With WC, we obtain for Co8 Hf1 in I4/mmm a DOS within ~0.4 eV of EF of 1.127 states/eV per atom, a spin polarization near EF of -53.18 % and a largest local spin magnetic moment μ_spin of 1.399 μB.
With HISS, we obtain for the (11-20) surface plane of calcium hafnium oxide in R-3 (slab thickness = 8.3 Å) a calculated lowest direct band-gap energy E_dir of 6.032 eV.
With SCAN+rVV10, we obtain for a neutral carbon vacancy (V_{C}) in C1 N3 Nb3 Ti1 in Pm-3m (supercell size: 32 atoms) a DOS within ~0.4 eV of EF of 0.433 states/eV per atom.
Calculations on NiBi2PtO6 in R3 with HSE06 yield a unit cell dimension a of 5.621 angstrom and a cell length c of 13.74 angstrom.
With PBEsol, we obtain for neutral antisite magnesium on the palladium sublattice (Mg_{Pd}) (site 1 of 4) in Cu2 Mg1 Pd9 in P4/mmm (48-atom cell, chemical potentials of the pure elements) a formation energy of -0.74 eV.
With HSE12, we obtain for Mg3LaY2Ir3 in Amm2 a DOS within ~0.2 eV of EF of 0.399 states/eV per atom.
Calculations on Bi2 Ca2 S1 Sr2 in Fmmm with r2SCAN yield a CBM effective mass of 0.27 m_0.
With MACE-MPA-0 (machine-learned potential), we obtain for Co3 Rh1 Ru2 in P3m1 a bulk modulus K of 241 GPa.
With SOGGA, we obtain for Mg1 O4 Ru1 in P2/c a calculated band-gap energy of 0.00 eV.
Calculations on the (010) surface plane of As1 B4 N1 P2 in Cm (slab thickness = 4.6 Å) with LDA yield an IP of 5.87 eV.
Calculations on Ba substituting for La in MgLa2SnO6 in R-3 (1 in 6) with DD-RSH-CAM yield a calculated maximum gap around the Fermi energy of 5.118 eV, a total spin moment ms of the cell of 1 μB and a largest local spin magnetic moment μ_spin of 0.330 μB.
Calculations on the (11-20) surface of InAlAs2 in P3m1 (12.4 Å film) with r2SCAN yield an IP of 5.31 eV.
With PBEsol, we obtain for a neutral hydrogen interstitial defect (H_{i}) in Al2 Ga5 In1 P8 in Pm (32-atom cell, chemical potentials of the pure elements) a formation energy of 1.88 eV.
Calculations on a neutral Sc vacancy in Sc3PtGa5 in P-62m (27-atom cell) with r2SCAN yield a mean outward relaxation of the nearest neighbours around the defect of -0.029 angstrom and a largest displacement magnitude among host-lattice atoms of 0.081 angstrom.
Calculations on Al3 V5 in I-4m2 with HSE06 yield a calculated band-gap energy of 0.00 eV.
With HSE06, we obtain for the (001) surface plane of Co1 Ni1 Pd1 in C2/m (slab thickness = 10.1 Å) a DOS within ~0.2 eV of EF of 0.208 states/eV per atom, a spin polarization near EF of 6.61 % and a largest local spin magnetic moment μ_spin of 2.281 μB.
Calculations on Al4 Co1 Ru3 in P4/mmm with PBEsol+DMFT yield a largest local d moment surviving at long times in the paramagnet of 0.149 μB and a maximum short-time (τ = 0) d-shell moment of 1.389 μB.
With r2SCAN+D3(BJ), we obtain for a sheet of alpha-stannous oxide (thickness of 2 layers) an energy of cleavage of 0.49 J/m^2.
Calculations on a (110) film of Cu1 Ti1 Zr1 (around 9 angstroms thick, outermost copper swapped out for lithium) with HSE06 yield a DOS within ~0.2 eV of EF of 0.476 states/eV per atom, a spin polarization near EF of -16.81 % and a largest local spin magnetic moment μ_spin of 1.362 μB.
As measured, MoO3 (orthorhombic alpha-MoO3, Pnma) has a band gap of 3.2 eV. With HSE06, we obtain for molybdic oxide-II a calculated maximum gap around the Fermi energy of 3.285 eV and a calculated ε(lowest unoccupied) − ε(highest occupied) of 3.285 eV.
Calculations on the (110) surface plane of Ir1 Mg1 Sc2 in P4/mmm (slab thickness = 8.8 Å) with r2SCAN yield a mean NN distance of 2.759 angstrom, a film thickness (nucleus to nucleus) of 7.055 angstrom and a separation of the closest pair of atoms of 2.614 angstrom.
With HSE06, we obtain for the (110) surface plane of Ca1 Cu1 La1 Te3 in P21/m (slab thickness = 7.7 Å) an IP of 4.89 eV.
Calculations on Al3 Ba1 Mn1 in Pm-3m with r2SCAN yield a DOS within ~0.4 eV of EF of 0.374 states/eV per atom.
With PBEsol, we obtain for Al12 Co1 Ni2 in C2/m a formation energy of -0.19 eV per atom.